MS-PBEl run on SrAuSi [P-6m2] finished: theoretical energy gap = 0.00 eV
SCAN run on Nb2SiC [P6_3/mmc] finished: theoretical energy gap = 0.00 eV
r2SCAN run on Pd3Ag2Sb [Cmmm] finished: theoretical energy gap = 0.00 eV
HSE06 run on MgCdS2 [I-42d] finished: theoretical energy gap = 3.24 eV
rSCAN run on SiGe3C [Imm2] finished: theoretical energy gap = 0.00 eV
HSE06+D3 run on 4H-tin(IV) sulfide [P6_3mc] finished: theoretical energy gap = 2.31 eV; vs experiment: band gap 2.22 eV (4-layer polytype, optical absorption)
HSE12s run on Sr2VO3 [P-3m1] (remark: not the ground state) finished: theoretical energy gap = 2.56 eV
r2SCAN run on Rh2AlGa [R-3m], SL with (m, n) = (2, 2) finished: theoretical energy gap = 0.00 eV